Q: What does Hartree-Fock give for Ca1 Fe1 La1 O6 Sn1 [Pc, no. 7] (remark: not the ground state)?
A: The largest spin moment on one atom is 4.603 μB.

Q: What does r2SCAN+rVV10 give for Re substituting for Ag (Re(Ag)) in Ag1 C1 N1 O1 [P21/m, no. 11] (1 out of 8) (remark: doubtful: the result may have an error that comes from the set-up or the analysis)?
A: The largest spin moment on one atom is 2.010 μB.

Task: estimate the HISS result for Ti5Zn4Al [P4/mmm] (remark: doubtful).
Answer: largest spin moment on one atom 0.913 μB

Q: What does rev-vdW-DF2 give for NiTcBr6 (nickel technetium bromide) [P-31m, no. 162] (remark: doubtful: the run may have ended in a false, metastable or unconverged electronic or spin state)?
A: The largest spin moment on one atom is 1.253 μB.

Task: estimate the r2SCAN meta-GGA result for the (11-20) face of As1 Co1 O6 Sr1 [P312, no. 149] (7.3 Å slab).
Answer: largest spin moment on one atom 1.177 μB

Task: estimate the HSE06+D3 result for a sheet of Cu1 Ge1 O3 [C2/m, no. 12] (number of layers: 1) (remark: not the ground state).
Answer: largest spin moment on one atom 0.737 μB

Q: What does DFT (PBEsol) give for a neutral Hf vacancy (V(Hf)) (site 2 of 2) in Ge1 Hf2 O8 Ti1 [P2, no. 3] (calculated in a cell of 36 atoms) (remark: doubtful)?
A: The largest spin moment on one atom is 0.911 μB.

Q: What does HSE06 hybrid DFT give for Ba3Fe2ZnO9 (barium iron zinc oxide) [P-3m1, no. 164]?
A: The largest spin moment on one atom is 3.159 μB.

Task: estimate the HSE06 hybrid DFT result for the (1 1 0) face of HfMoO4 (hafnium molybdenum oxide) [I41/amd, no. 141] (3.5 Å slab).
Answer: largest spin moment on one atom 1.256 μB

Task: estimate the r2SCAN+rVV10 result for Fe substituting for Mo (Fe(Mo)) in MoO3-II (1 out of 8).
Answer: largest spin moment on one atom 3.872 μB

Experimentally, CsMnBr3 (P63/mmc) has an ordered moment of 3.3 μB (for Mn, neutron diffraction).
Q: What does LDA+U+SOC give for CsMnBr3 (cesium manganese bromide) [P63/mmc, no. 194] (remark: not the ground state)?
A: The largest spin moment on one atom is 4.568 μB and the largest orbital moment on one atom, in size is 0.008 μB.

Q: What does MS0 give for neutral Sn on the Na site (Sn(Na)) (site 2 of 2) in Na2CdSnCl6 (sodium cadmium tin chloride) [R3, no. 146] (calculated in a cell of 30 atoms) (remark: doubtful: the cell may not be fully relaxed)?
A: The largest spin moment on one atom is 0.283 μB.

Q: What does HSE06 hybrid DFT give for a (100) film of GdVO4 (gadolinium vanadium oxide) (ca. 7 Å thick, outermost oxygen exchanged for selenium)?
A: The largest spin moment on one atom is 6.931 μB.

Q: What does DFT (PBEsol) give for VAl4O7 (vanadium aluminum oxide) [Cmcm, no. 63]?
A: The largest spin moment on one atom is 2.275 μB.

Task: estimate the HISS result for the (0 1 0) face of LaNiO3 (lanthanum nickel oxide) [C2/c, no. 15] (10.9 Å slab).
Answer: largest spin moment on one atom 1.188 μB

Q: What does OFR2 give for CsVF3 (cesium vanadium fluoride) [Pm-3m, no. 221]?
A: The largest spin moment on one atom is 2.649 μB.

Q: What does SOGGA give for the (1 0 0) face of Np1 O1 Se1 [P4/nmm, no. 129] (9.5 Å slab)?
A: The largest spin moment on one atom is 3.367 μB.

Task: estimate the rMS-RPBEl result for the (11-20) face of Fe1 I1 O6 Rb1 [P312, no. 149] (10.1 Å slab).
Answer: largest spin moment on one atom 3.204 μB

Task: estimate the HSE03 result for SrRuNiO6 [P312].
Answer: largest spin moment on one atom 1.266 μB

Task: estimate the BEEF-vdW result for the (110) surface of K2PuCl6 [C2/m] (11.7 Å film).
Answer: largest spin moment on one atom 4.330 μB

Q: What does PBEsol+SOC give for the (0 1 0) face of Fe2 O7 P2 [C2/m, no. 12] (4.0 Å slab)?
A: The largest spin moment on one atom is 3.502 μB and the largest orbital moment on one atom, in size is 0.053 μB.

Task: estimate the r2SCAN+rVV10 result for Ta substituting for Sr (Ta(Sr)) in tetragonal SrTiO3 (1 out of 8) (remark: doubtful: differences from other cells or methods may come from unequal k-meshes, smearings or other settings).
Answer: largest spin moment on one atom 0.279 μB

Q: What does HSE06 hybrid DFT give for the (10-10) surface of Fe2Co2PtNi [P-3m1] (14.0 Å film)?
A: The largest spin moment on one atom is 3.457 μB.

Task: estimate the MS-PBEl result for RbGdSe2 [R-3m].
Answer: largest spin moment on one atom 6.835 μB